DFT results

## 4H-ZnS [P6₃mc, no. 186]
PET-MAD-S 1.6+D3(BJ) (machine-learned potential) results
volume: 19 Å³/atom
experiment: volume = 19.81 Å³/atom (4-layer polytype, diffraction)

## Ru2Si3 [I4/mmm]
DFT (LDA) results
volume: 13 Å³/atom
experiment: Ru2Si3 (P-4c2): volume = 13.47 Å³/atom (diffraction)

## rhombohedral cadmium zinc tin oxide CdZn₃SnO₆ [R3m, no. 160]
r²SCAN+D3(BJ) results
volume: 12 Å³/atom

## hexagonal intermetallic Ti₂Sn [P6₃/mmc, no. 194], at a pressure of 4 GPa
PET-MAD-S 1.6 (machine-learned potential) results
volume: 18 Å³/atom
experiment: Ti2Sn (P63/mmc) at ambient pressure: volume = 17.81 Å³/atom (diffraction)

## rhombohedral intermetallic Ca₂Pd₃Cu [R3̄m, no. 166]
DFT-HSE06 results
volume: 19 Å³/atom

## hexagonal diamond Si [P63/mmc], -1% biaxial strain in the (11-20) plane
PET-OMAD-S (machine-learned potential) results
volume: 20 Å³/atom
experiment: unstrained Si (Fd-3m): volume = 20.02 Å³/atom (diffraction)

## cubic intermetallic TiAgZnAl [F4̄3m, no. 216]
AM05 results
volume: 15 Å³/atom

## TlIn4I2Br3 [Imm2]
DFT-PBEsol results
volume: 36 Å³/atom

## trigonal ordered Ge₀.₅SiSn₀.₅C [P3m1, no. 156]
PET-MAD-S 1.6 (machine-learned potential) results
volume: 15 Å³/atom

## MgCdO2 [R-3m]
DFT (LDA) results
volume: 11 Å³/atom

## tetragonal tantalum ruthenium germanide TaRu₃Ge₂ [P4/mmm, no. 123], +1.6% uniaxial deformation along [001]
HSEsol results
volume: 14 Å³/atom

## tetragonal francium indium oxide FrInO₂ [I4̄2d, no. 122], -2% uniaxial deformation along [100]
PET-MAD-S 1.6 (machine-learned potential) results
volume: 22 Å³/atom

## tetragonal intermetallic Nb₃VNi₄ [I4mm, no. 107]
DFT-HSE06 results
volume: 14 Å³/atom

## rhombohedral ordered Mg₀.₂₅Zn₀.₇₅S₀.₅Te₀.₅ [R3m, no. 160]
DFT-PBEsol results
volume: 24 Å³/atom

## tetragonal nickel silver silicide NiAg₂Si [I4/mmm, no. 139]
DFT-r2SCAN results
volume: 14 Å³/atom

## thortveitite-type In₂Si₂O₇, +2% uniaxial deformation along [001]
DFT-PBEsol results
volume: 12 Å³/atom
experiment: unstrained In2Si2O7 (C2/m): volume = 11.89 Å³/atom (300 K, diffraction)

## Cd5S4Te [I-4m2]
Stillinger-Weber (force field) results
volume: 26 Å³/atom

## L12 Ni₃Fe, -1.2% isotropic strain within the (001) plane
DFT-PBEsol results
volume: 10 Å³/atom
experiment: unstrained Ni3Fe (Pm-3m): volume = 11.14 Å³/atom (diffraction)

## trigonal ZnGeSe₂ [P3m1, no. 156]
r²SCAN+rVV10 results
volume: 23 Å³/atom

## trigonal ordered In₀.₅Al₀.₅As₀.₂₅Sb₀.₇₅ [P3m1, no. 156]
DFT-r2SCAN results
volume: 31 Å³/atom

## tetragonal yttrium iron aluminum carbide YFe₂Al₂C [P4/mmm, no. 123]
DFT-HSE06 results
volume: 13 Å³/atom

## hexagonal intermetallic Sr₅Mg [P6̄m2, no. 187]
DFT-r2SCAN results
volume: 52 Å³/atom

## orthorhombic intermetallic Pt₂CuAl [Pmmm, no. 47]
AM05 results
volume: 14 Å³/atom

## ferroelectric LiNbO3 [R3c], -0.5% biaxial strain in the (11-20) plane
PET-OMat-S (machine-learned potential) results
volume: 11 Å³/atom
experiment: unstrained LiNbO3 (R3c): volume = 10.63 Å³/atom (293 K, diffraction)